Within PBE, ferroelectric LN is found to have a shear modulus (Hill average) of 56.79 GPa, a Young's modulus (Hill average) of 144.2 GPa, an elastic constant C11 of 185.1 GPa, an elastic constant C12 of 58.05 GPa, an elastic constant C13 of 60.19 GPa and an elastic constant C33 of 216.1 GPa. Experiment gives it a shear modulus of 66.2 GPa (trigonal, single crystal, 293 K, Hill average of single-crystal constants, adiabatic, resonance), a Young's modulus of 170 GPa, a C11 of 203 GPa (trigonal, 298 K), a C12 of 53 GPa (single crystal, constant field), a C13 of 75 GPa (trigonal, single crystal, 293 K, ultrasonic) and a C33 of 251.7 GPa (trigonal, single crystal, 293 K, ultrasonic).
monoclinic CdHgS2 (Cm) was studied in PBEsol, where its shear modulus (Hill average) equals 16.71 GPa, its Young's modulus (Hill average) equals 45.93 GPa, its Poisson's ratio (Hill average) equals 0.374, its longitudinal speed of sound in a polycrystal equals 3.645 km/s, its transverse speed of sound in a polycrystal equals 1.635 km/s and its elastic Debye temperature equals 187.7 K.
monoclinic In2GeSiO7 (Cm) was studied in MACE-MPA-0 (machine-learned potential), where its shear modulus (Hill average) equals 51.87 GPa, its Young's modulus (Hill average) equals 137.2 GPa, its Poisson's ratio (Hill average) equals 0.323, its longitudinal speed of sound in a polycrystal equals 6.202 km/s, its transverse speed of sound in a polycrystal equals 3.171 km/s and its elastic Debye temperature equals 450.5 K.
Within LDA, zinc blende titanium monocarbide is found to have a shear modulus (Hill average) of 32.74 GPa, a Young's modulus (Hill average) of 92.64 GPa, an elastic constant C11 of 200.6 GPa, an elastic constant C12 of 171.6 GPa and an elastic constant C44 of 55.98 GPa. Measurements on TiC (Fm-3m) find a Young's modulus of 450 GPa (fibre). Measurements on TiC (cubic, Fm-3m) find a shear modulus of 182 GPa (polycrystal, 293 K, isotropic average from single-crystal data).
rock-salt GaN (Fm-3m) was studied in GFN1-xTB (tight binding), where its shear modulus (Hill average) equals 65.85 GPa, its Young's modulus (Hill average) equals 165.8 GPa, its elastic constant C11 equals 208.8 GPa, its elastic constant C12 equals 67.39 GPa, its elastic constant C44 equals 62.80 GPa and its Poisson's ratio (Hill average) equals 0.259. Experimentally, GaN (P63mc) has a shear modulus of 123 GPa (isotropic average of measured elastic constants), a Young's modulus of 290 GPa and a Poisson's ratio of 0.18 (single crystal, 298 K).
Within PBE, cubic SrCuSb (F-43m) is found to have a shear modulus (Hill average) of 11.57 GPa, a Young's modulus (Hill average) of 32.03 GPa, an elastic constant C11 of 97.64 GPa, an elastic constant C12 of 20.08 GPa, an elastic constant C44 of 3.52 GPa and a Poisson's ratio (Hill average) of 0.384. Measurements on SrCuSb (P63/mmc) find a shear modulus of 35 GPa (polycrystal, 99% dense, 295 K, sing-around ultrasonics) and a Young's modulus of 85 GPa (polycrystal, 99% dense, 295 K, sing-around ultrasonics).
Within SevenNet-l3i5 (machine-learned potential), monoclinic In3GaAlN5 (Cm) is found to have a shear modulus (Hill average) of 63.75 GPa and a Young's modulus (Hill average) of 166.9 GPa.
Within PBEsol, trigonal Te (P3121) is found to have a shear modulus (Hill average) of 23.51 GPa, a Young's modulus (Hill average) of 58.08 GPa, an elastic constant C11 of 53.87 GPa, an elastic constant C12 of 13.10 GPa, an elastic constant C13 of 33.76 GPa and an elastic constant C33 of 88.38 GPa. When it is measured, the shear modulus is 16 GPa (trigonal), the Young's modulus is 41.4 GPa, the C11 is 32.8 GPa (trigonal, adiabatic), the C12 is 9 GPa (single crystal, 293 K, ultrasonic), the C13 is 26 GPa and the C33 is 72.2 GPa (trigonal, adiabatic).
Within PET-OMAD-S (machine-learned potential), LiBe2SnGe (P4/nmm) is found to have a shear modulus (Hill average) of 21.88 GPa, a Young's modulus (Hill average) of 58.89 GPa, an elastic constant C11 of 85.94 GPa, an elastic constant C12 of 58.70 GPa, an elastic constant C13 of 33.15 GPa and an elastic constant C33 of 157.5 GPa.
cubic MgO (magnesia) (Fm-3m) was studied in PW91, where its shear modulus (Hill average) equals 119.4 GPa, its Young's modulus (Hill average) equals 278.6 GPa, its elastic constant C11 equals 262.9 GPa and its elastic constant C44 equals 141.4 GPa. Experimentally, it has a shear modulus of 130.2 GPa (experimental value quoted from Sinogeikin and Bass), a Young's modulus of 310 GPa (at room temperature, on a single crystal), a C11 of 297.9 GPa (rock salt, single crystal, 300 K, Brillouin light scattering with XRD) and a C44 of 155 GPa (cubic, single crystal, 298 K).
tetragonal Mn2FeCo9 (P4/mmm) was studied in SevenNet-0 (machine-learned potential), where its shear modulus (Hill average) equals 62.18 GPa, its Young's modulus (Hill average) equals 161.3 GPa, its elastic constant C11 equals 173.1 GPa, its elastic constant C12 equals 112.2 GPa, its elastic constant C13 equals 110.5 GPa and its elastic constant C33 equals 181.2 GPa.
Within SevenNet-l3i5 (machine-learned potential), rhombohedral Y3GaAl4O12 (R3) is found to have a shear modulus (Hill average) of 86.93 GPa, a Young's modulus (Hill average) of 221.0 GPa, an elastic constant C11 of 334.5 GPa, an elastic constant C12 of 157.3 GPa, an elastic constant C13 of 77.67 GPa and an elastic constant C33 of 216.3 GPa.